Calculated properties

Formula; Space group; System; Functional; Remark; Result; experimental value
Ge2STe; R3m; +1% biaxial strain in the (0001) plane; DFT-LDA; doubtful; hole effective mass m_h* harmonically averaged over directions 0.255 m_e; -
hexagonal close-packed metallic lithium; -; +3% [0001] uniaxial strain; GGA-PBEsol; -; "density of states within about 0.2 eV of the Fermi energy 0.488 states/eV per atom; mean magnitude of the group velocity on the Fermi surface 7.819 10⁵ m/s; Drude plasma energy ħω_p averaged over directions 6.501 eV; ab-plane unscreened plasma frequency 6.587 eV; Drude ħω_p (c-axis component) 6.326 eV; orientation-averaged ρλ product 9.773 10⁻¹⁶ Ω m²"; unstrained Li (Im-3m): plasma energy = 6.4 eV (by fitting optical data), plasma energy = 6.4 eV (Drude fit to optical data)
Al3 As4 Ga1; #156; -; GGA-PBE; -; conduction-band effective mass 0.08 m_e; -
gamma-CuBr; F-43m; -; GGA-PBEsol; -; "unit cell dimension a 5.589 Å; theoretical density 5.459 g/cc; average nearest-neighbour interatomic distance 2.420 Å; minimum distance from Cu to its nearest neighbors 2.420 Å; longest Cu–X distance (X = first-shell neighbor) 2.420 Å"; a = 5.68 Å (cubic), density = 5.05 g/cm³
Cs1 K2 P1; #225; -; GGA-PBEsol; -; conduction-band effective mass 0.17 m_e; -
InGa2AlAs4; P-4m2; on the lattice of InGa2AlP4; PBE+D4; -; hole effective mass m_h* harmonically averaged over directions 0.157 m_e; -
Ge1 Hf2 S2 Si1; #115; -; GGA-PBEsol; -; atomic volume 16.5 Å³ per atom; -
C2 Mo1 Nb1 Ta1; #160; -; DFT-LDA; -; density of states within about 0.2 eV of the Fermi energy 0.503 states/eV per atom; -
NaTl-type lithium aluminide; -; -1% equibiaxial strain in (001); PET-OMat-S (machine-learned potential); -; "strain energy 0.688 meV per atom; half-trace of the in-plane stress tensor (compression negative) -0.663 GPa"; -
Al2 Cu1 Ir1; #123; -; GGA-PBEsol; -; "theoretical density 9.794 g/cc; average nearest-neighbour interatomic distance 2.567 Å; unit cell dimension a 2.963 Å; c-axis lattice parameter 5.981 Å; mean Ir-site bond distance (CN = 14) 2.753 Å"; -
rock-salt niobium(IV) carbide; #225; -; RPBE; -; "density of states within about 0.4 eV of the Fermi energy 0.376 states/eV per atom; Drude plasma energy ħω_p averaged over directions 7.364 eV; orientation-averaged ρλ product 7.259 10⁻¹⁶ Ω m²"; -
nickel disilicide; #225; [001] axis strained by -2.25%, remaining dimensions unchanged; r2SCAN meta-GGA; -; "bulk resistivity × MFP, basal plane 13.65 10⁻¹⁶ Ω m²; ρ × λ parallel to the c axis 15.15 10⁻¹⁶ Ω m²; strain energy 4.527 meV per atom; uniaxial stress (tension positive) -4.974 GPa"; -
C1 Mo1 N2 Ti2; #156; with the lattice vectors of Ti2HfCN2; r2SCAN meta-GGA; -; density of states within about 0.2 eV of the Fermi energy 0.503 states/eV per atom; -
calcium fluoride; #225; -2% equibiaxial strain in (001); PBE+D3(BJ); -; calculated min. direct gap 7.563 eV; unstrained CaF2 (Fm-3m): smallest direct gap = 12.1 eV (far-UV reflectance)
ScAlN2; P-4m2; -; GGA-PBEsol; -; "lowest optical-branch frequency at the BZ center (negative for an imaginary mode) 268.9 cm⁻¹; orientation-averaged phonon thermal conductivity at 300 K 83.30 W m⁻¹ K⁻¹; in-plane (⊥ c) lattice thermal conductivity at 300 K 96.60 W m⁻¹ K⁻¹; lattice thermal conductivity in the c direction at 300 K 56.70 W m⁻¹ K⁻¹; orientation-averaged phonon thermal conductivity at 300 K for isotopically pure material 83.36 W m⁻¹ K⁻¹"; -
half-Heusler LiMgAs; -; under 20 GPa; LDA+SOC; -; calculated min. direct gap 3.090 eV; -